First-principles data

MoP2 in Pa-3 was studied in optB86b-vdW, where its net magnetic moment equals 0.67 μB per atom. Within DFT-r2SCAN, a nanosheet of MoWS$_{3}$Te (+3.2% biaxial strain in its plane) (remark: doubtful) is found to have an electron affinity of 5.00 eV. Mo$_{2}$ZnMgN$_{4}$ in P-3m1 (-2.4% uniaxial strain along [0001]) was studied in DFT-r2SCAN, where its lattice constant a equals 2.912 Å, its lattice constant c equals 10.57 Å, its density equals 7.220 g/cm³, its mean distance to the nearest neighbour equals 2.126 Å, its shortest distance from Mo to its first shell of neighbours equals 2.112 Å and its longest distance from Mo to its first shell of neighbours equals 2.122 Å. Within DFT (LDA), CuAu-I ordered GaInAs$_{2}$ in P-4m2 (remark: doubtful: it includes the strain energy of another functional's geometry) is found to have an energy relative to the Cmmm structure of -410.7 meV/atom. Within PBEsol+DMFT, CrLa$_{2}$MgO$_{6}$ in R-3 (+1.6% biaxial strain in the (0001) plane, other dimensions held) is found to have a largest lasting moment of a d shell in the paramagnet of 1.961 μB and a largest instantaneous moment of a d shell of 2.298 μB. Zn$_{2}$WZr$_{5}$ in I4/mmm was studied in r2SCAN+SOC, where its volume equals 19.5 Å³ per atom. Within DFT-PBEsol, Fe$_{2}$AsTe in P6$_{3}$/mmc is found to have an elastic constant C13 of 75.84 GPa, an elastic constant C33 of 122.8 GPa, an elastic constant C44 of 56.81 GPa, a largest spin moment on one atom of 1.081 μB, a Poisson's ratio (Hill average) of 0.296 and a longitudinal speed of sound in a polycrystal of 4.433 km/s. Within r2SCAN+D3(BJ), Ga$_{4}$Ge$_{4}$Te$_{3}$S in Pm is found to have a lattice constant a of 6.879 Å, a lattice constant b of 3.988 Å, a lattice constant c of 11.79 Å, a density of 5.149 g/cm³, a mean distance to the nearest neighbour of 2.468 Å and a β of the conventional cell of 101.1 °. SnTi$_{2}$ in P6$_{3}$/mmc (+2.4% biaxial strain in the (10-10) plane) was studied in N12, where its density of states within about 0.2 eV of the Fermi level equals 0.728 states/eV per atom, its energy relative to the unstrained cell equals 14.47 meV/atom and its mean in-plane stress, positive in tension equals 5.524 GPa. Within GW (G0W0 from PBEsol), NbGaBa$_{2}$O$_{6}$ in P4/mmm (-2.4% uniaxial strain along [100], other dimensions held) is found to have a computed band gap of 2.30 eV. COS in R3m was studied in r2SCAN+D3(BJ) (remark: without LO-TO splitting), where its highest zone-center phonon frequency equals 2055 cm⁻¹. In the lab, COS (R3m) shows a highest zone-centre phonon of 2004 cm⁻¹ (film, 65 K, infrared transmission at normal incidence). Within DFT-PBEsol, Co$_{2}$Ru$_{10}$Mo$_{3}$Ta in I4/mmm (at 5 GPa) is found to have a volume of 13.3 Å³ per atom.